Computed values

GGA-PBEsol run on Ru3Sr2O8 (No. 12) (remark: doubtful) finished: average volume per atom = 13 A^3/atom
PET-OMAD-S (machine-learned potential) run on ZnRh2Ir (No. 139) finished: average volume per atom = 13 A^3/atom
GGA-PBEsol run on Al14CdCaSr4 (No. 121) finished: average volume per atom = 23 A^3/atom
GGA-PBEsol run on CuNiScMg (No. 216) finished: average volume per atom = 15 A^3/atom
r2SCAN+rVV10 run on Hf4NiSn (P4/mcc) finished: average volume per atom = 20 A^3/atom
r²SCAN run on Ta4CN3 (P-6m2) finished: average volume per atom = 11 A^3/atom
GGA-PBEsol run on Ni2GeSi (No. 26) finished: average volume per atom = 12 A^3/atom
HSE run on Ruddlesden-Popper ZrBa2O4 (No. 139) finished: average volume per atom = 17 A^3/atom [experiment: volume 17.16 Å³/atom (diffraction)]
GGA-PBEsol run on Ga4HgP4Se (No. 160) finished: average volume per atom = 21 A^3/atom
PET-OMat-S (machine-learned potential) run on Al2InTiN4 (No. 6) finished: average volume per atom = 12 A^3/atom
PET-OMat-S (machine-learned potential) run on NiPt4 (No. 87) finished: average volume per atom = 15 A^3/atom
GGA-PBEsol run on CuZr8 (No. 139) finished: average volume per atom = 21 A^3/atom
r²SCAN run on In4ZnCa5 (No. 123) finished: average volume per atom = 28 A^3/atom
r²SCAN run on YS2 (P-1) finished: average volume per atom = 23 A^3/atom
GGA-PBEsol run on indium(III) arsenide (InAs) (No. 136) finished: average volume per atom = 30 A^3/atom [experiment: InAs (F-43m): volume 27.79 Å³/atom (diffraction)]
GGA-PBEsol run on Al4RhEuGe2 (No. 123) finished: average volume per atom = 18 A^3/atom
GGA-PBEsol run on InPd3 (No. 194) finished: average volume per atom = 16 A^3/atom
HSEsol run on NaLiPdZnO4 (P2/m) finished: average volume per atom = 10 A^3/atom
GGA-PBEsol run on RhMoZr6 (No. 139) finished: average volume per atom = 20 A^3/atom
GGA-PBEsol run on PbSn3Ir4 (No. 44) finished: average volume per atom = 19 A^3/atom
LDA run on TiSnPtSe6 (P312) (remark: doubtful: it relaxed to a cell whose proportions differ from the given one's by over 8%) finished: average volume per atom = 22 A^3/atom
PET-MAD-S 1.6 (machine-learned potential) run on Ag3PdAu2Sn8 (Pm) finished: average volume per atom = 23 A^3/atom
r²SCAN run on Al2Ga2PSbAs2 (No. 6) finished: average volume per atom = 24 A^3/atom
GGA-PBEsol run on Si8C2Sn5Ge (No. 121) finished: average volume per atom = 21 A^3/atom